Task: estimate the HSE06 result for In4GaP2As3 [P1].
Answer: calculated width of the largest electronic gap close to E_F 0.741 eV and calculated E_gap (HOMO-LUMO) 0.741 eV

Q: What does PBEsol give for Ga₃InPdSr [Cmcm]?
A: The calculated band gap E_g is 0.00 eV.

Task: estimate the SevenNet-l3i5 (machine-learned potential) result for CoIrNiPdSi₂ [Pmm2].
Answer: bulk modulus K 243 GPa

Task: estimate the HSEsol result for MnNb2Ge [Ama2].
Answer: calculated band gap E_g 0.00 eV

Q: What does r2SCAN give for In substituting for Mg in BaMgAg [Pnma] (1 in 8)?
A: The density of states N(E) averaged over approximately E_F ± 0.4 eV is 0.638 states/eV per atom.

Task: estimate the PBEsol result for neutral Kr in an interstitial position in BLa₂Pd₆Sn [C2/m] (30-atom cell).
Answer: density of states N(E) averaged over approximately E_F ± 0.4 eV 0.450 states/eV per atom

Task: estimate the BEEF-vdW result for Pt5Ni3Ge7Si [Pm].
Answer: density of states N(E) averaged over approximately E_F ± 0.4 eV 0.319 states/eV per atom

Task: estimate the PBEsol result for the (11-20) surface of BaSrPtZn [R3m] (4.4 Å film).
Answer: work function 2.60 eV

Task: estimate the PET-OMat-S (machine-learned potential) result for the (001) surface of VMo2 [I4/mmm] (18.4 Å film).
Answer: surface energy 3.36 J/m2

Q: What does MACE-MPA-0 (machine-learned potential) give for Cd₆Fe [Cmcm]?
A: The mean atomic volume is 21.1 A^3/atom.

Task: estimate the r2SCAN result for the neutral In vacancy (site 2 of 5) in GaIn₅P₅Sb [Pmm2] (24-atom cell) (remark: doubtful).
Answer: total magnetic moment per cell 0.379 Bohr magnetons and largest on-site spin moment 0.046 Bohr magnetons

Task: estimate the PBEsol result for Be₂MgN₂ [P3̄m1].
Answer: mean atomic volume 7.6 A^3/atom
As measured, it has a volume of 7.70 Å³/atom (diffraction).

Task: estimate the PBEsol result for the (10-10) surface of FePt2 [P63/mmc] (14.9 Å film).
Answer: density of states N(E) averaged over approximately E_F ± 0.2 eV 0.781 states/eV per atom, spin polarization near the Fermi level -42.44 % and largest on-site spin moment 3.291 Bohr magnetons

Task: estimate the HSE06 result for the (100) surface of RbSr2BiO5 [Immm] (4.2 Å film).
Answer: electron affinity (EA) 2.14 eV

Q: What does HISS give for a neutral Zn-on-Ag antisite defect (site 2 of 4) in Ag₉AlZn₂ [P4/mmm] (24-atom cell)?
A: The density of states N(E) averaged over approximately E_F ± 0.4 eV is 0.261 states/eV per atom.

Q: What does MACE-MPA-0 (machine-learned potential) give for the neutral Te vacancy in AuCu₂GaTe₄ [I4̄2m] (32-atom cell, from the pure elements)?
A: The E_f is 1.28 eV.

Q: What does PBEsol give for AlAuNiZr [P3̄m1]?
A: The bulk modulus K is 157 GPa.

Task: estimate the r2SCAN+D3(BJ) result for HfSbTe₄ [C2/m].
Answer: mean atomic volume 32.0 A^3/atom

Q: What does PET-OMAD-S (machine-learned potential) give for the (110) surface of Au2Ag3Cu2 [Cmmm] (12.0 Å film)?
A: The surface energy is 1.30 J/m2.

Q: What does GAM give for a Pb substitutional on Si in orthorhombic PtSi [Pnma] (12.5% Pb)?
A: The density of states N(E) averaged over approximately E_F ± 0.4 eV is 0.259 states/eV per atom.

Task: estimate the r2SCAN result for rock-salt NbC [Fm-3m].
Answer: density of states N(E) averaged over approximately E_F ± 0.4 eV 0.354 states/eV per atom

Q: What does r2SCAN+SOC give for neutral H in an interstitial position in Al₃Au₂Hf₂RhZr [Amm2] (36-atom cell, from the pure elements) (remark: doubtful: it includes the strain energy of another functional's geometry)?
A: The E_f is 0.11 eV.

Q: What does SCAN give for the (010) surface of AcLaS4 [Cm] (5.2 Å film) (remark: doubtful: it includes the strain energy of another functional's geometry)?
A: The surface energy is 0.55 J/m2.

Q: What does PET-OMat-S (machine-learned potential) give for Al₂TiV [I4/mmm]?
A: The E_f is -0.32 eV/atom.

Task: estimate the HSE06 result for Hg₂MgSeTe₂ [Cm].
Answer: E_f -0.56 eV/atom

Q: What does vdW-DF-C09 give for a BiSe₆Sn₅(010) slab [C2/m] (6.2 Å film) (remark: doubtful: it includes the strain energy of another functional's geometry)?
A: The surface energy is 0.64 J/m2.

Q: What does r2SCAN give for an AlAu₂Hf(101̄0) slab [P6₃/mmc] (3.8 Å film)?
A: The average nearest-neighbor distance ⟨d_NN⟩ is 2.682 Å, the slab thickness d between the centres of the outermost atoms is 3.109 Å and the minimum atomic pair distance r_min is 2.655 Å.

Task: estimate the TM result for Ti4GaSn [P-6m2] (remark: doubtful: it includes the strain energy of another functional's geometry).
Answer: E_f -0.46 eV/atom

Task: estimate the r2SCAN result for the (10-10) surface of BaCa3Pd [P63/mmc] (21.1 Å film).
Answer: work function 2.49 eV

Q: What does PBEsol give for a BaCu₂Si₂Sr(112̄0) slab [P3̄m1] (8.2 Å film)?
A: The density of states N(E) averaged over approximately E_F ± 0.2 eV is 0.854 states/eV per atom.

Q: What does PBEsol give for Bi2GeO5 [Cmc21]?
A: The E_f is -1.52 eV/atom.

Q: What does HSE06 give for LiO₆Si₂V [C2/c]?
A: The calculated band gap E_g is 3.13 eV.